Computed values

double perovskite barium indium tantalate by an estimate of Eu²⁺'s light (r²SCAN+U ΔSCF and a learned potential's force constants) → predicted Stokes shift ΔS for Eu²⁺ 0.17 eV, estimated FWHM of the Eu²⁺ emission band at room temperature 175 meV